- tetragonal Al6ZnAs4Se4 (space group I-42m): HSE06 theoretical smallest valence-to-conduction band separation at the same k-point 2.50 eV
- monoclinic ZrLu2CaTe6 (space group C2/m): r²SCAN+rVV10 shear modulus G 20 GPa, elastic modulus 50 GPa
- monoclinic HfAlKSiN4 (space group P21/m): r²SCAN+rVV10, with faces that a learned potential relaxed and DFT didn't E_f (5 nm NP, from slabs relaxed by MLIP, not DFT) -1.256 eV/atom
- HgF2 (space group P-3m1): r²SCAN+D4 bulk modulus K 43 GPa; vs measured: HgF2 (Fm-3m): bulk modulus 94.4 GPa (powder, high-pressure X-ray diffraction)
- (0 0 1) monoclinic K2SeS4 surface (space group C2): HSE06, as a correction to r²SCAN+rVV10 HSE06 ionization potential of the most stable surface 5.52 eV, depth of the HSE06 conduction band minimum below the vacuum level 2.94 eV
- triclinic W3MnO12 (space group P-1): r²SCAN+U maximum local magnetic moment 2.45 μ_B, volume magnetization μ0M 0.00 T, energy change from FM to the most stable non-FM ordering -5 meV per magnetic atom
- orthorhombic CoTc3Ti3 (space group Cmcm): r²SCAN enthalpy of formation -0.5 eV/atom
- rock-salt HfC (space group Fm-3m), species: O2: r²SCAN energy liberated on incorporation of O2 9.23 eV per molecule, first-step O2 uptake by mass 16.8 %
- orthorhombic Mg4Te3S (space group Pmm2): r²SCAN+rVV10 theoretical bandgap 2.3 eV
- monoclinic Be3CdS4 (space group P21): r²SCAN+rVV10 cell volume per atom 16 Å^3/atom
- rhombohedral Sr3P2O (space group R-3c), missing O atom: the study of a defect in DD-RSH-CAM (with r²SCAN's lattice and size correction) EC − ED (DD-RSH-CAM) 0.94 eV
- tetragonal Sn4SbTe3 (space group I4/mmm): r²SCAN+rVV10 mass per unit volume 6.63 g cm⁻³, decomposition energy ΔEd (compound minus competing phases) 22 meV per atom, cohesion energy 3.22 eV/atom, density of states at the Fermi level 0.41 per eV per atom